Computed values

Calculations on Zn4SSe3 [P3m1] with PBEsol yield a K0 of 68 GPa.
With PBEsol, we obtain for PtCo [#51] (external pressure of 20 GPa) a K0 of 347 GPa.
With rev-vdW-DF2, we obtain for IrRuSc2 [#225] a K0 of 166 GPa.
With SevenNet-0+D3(BJ) (machine-learned potential), we obtain for LiScSn2O6 [R3] a K0 of 135 GPa.
With PET-MAD-S 1.6 (machine-learned potential), we obtain for Al7Au2Y3 [#166] a K0 of 86 GPa.
With SevenNet-l3i5 (machine-learned potential), we obtain for NiFe2Mn3 [#139] a K0 of 106 GPa.
With PBEsol, we obtain for Ga2CuRh2MnTi2 [#115] a K0 of 200 GPa.
With r2SCAN, we obtain for Pd2LiSb [#225] a K0 of 116 GPa.
With GFN1-xTB (tight binding), we obtain for ordered Si0.5Ge0.5 [#186] a K0 of 76 GPa.
Calculations on BeNa2GeO4 [I-4] (on the lattice of BeAg2GeO4) with PBEsol yield a K0 of 81 GPa.
With PBEsol, we obtain for Fe2USi2 [#139] a K0 of 196 GPa.
Measurements on TaB2 (P6/mmm) find a bulk modulus of 336.3 GPa (AlB2-type hexagonal, powder, equation of state from high-pressure X-ray diffraction). With r2SCAN, we obtain for hexagonal TaB2 a K0 of 317 GPa.